As measured, Pd (Fm-3m) at ambient pressure has a volume of 14.71 Å³/atom (diffraction). r2SCAN+SOC predicts that fcc palladium (at 6 GPa) has a volume of 14.5 Å³ per atom.

PBEsol predicts that HfWC2 in Pmm2, #25 (on the lattice of TaWC2) has a density of states within about 0.2 eV of the Fermi level of 0.698 states/eV per atom and a mean Fermi velocity of 3.230 10⁵ m/s.

rev-vdW-DF2 gives MoReS2Se2 in P-6m2, #187 (+0.75% uniaxial strain along [11-20]) a calculated band gap of 0.00 eV.

r2SCAN predicts that CsCl-type ruthenium monosilicide in Pm-3m, #221 (-1% biaxial strain in the (001) plane) (remark: doubtful: the k-mesh, or the interpolation on it, may be too coarse) has a density of states within about 0.2 eV of the Fermi level of 0.111 states/eV per atom.

MACE-MPA-0 (machine-learned potential) gives Ga7P6As in Imm2 (-1% uniaxial strain along [100]) a volume of 21.1 Å³ per atom.

PBEsol predicts that ScNbMo2Fe2 in Imm2 (-0.5% uniaxial strain along [010]) has a longest distance from Nb to its first shell of neighbours of 3.119 Å and a mean transverse strain of 0.145 %.

PBE+D3(BJ) predicts that InB3N4 in Imm2 has a density of 3.679 g/cm³, a mean distance to the nearest neighbour of 1.525 Å, a lattice constant a of 2.687 Å, a lattice constant b of 13.34 Å, a lattice constant c of 5.118 Å and a mean distance from the In site to its 3 nearest neighbours of 1.887 Å.

r2SCAN+rVV10 predicts that PdSeS in P2_1/c, #14 (-0.5% uniaxial strain along [001]) has an energy relative to the unstrained cell of 0.039 meV/atom and a uniaxial stress, positive in tension of -0.124 GPa.

PBEsol gives MgCd3S2Se2 in P3m1 a formation energy of -0.79 eV per atom.

Experiment gives MgZnO2 (alloy, P63mc) a band gap of 4.5 eV (film). PBE+U+D3(BJ) gives MgZnO2 in P4/mmm, #123 a calculated smallest direct gap of 2.639 eV.

PBEsol predicts that BaSrTi2O6 in Fm-3m (+2.4% biaxial strain in the (001) plane) has an electron effective mass of 0.59 electron masses.

PET-OMat-S (machine-learned potential) gives In2AlAsSb2 in P3m1 a volume of 32.0 Å³ per atom.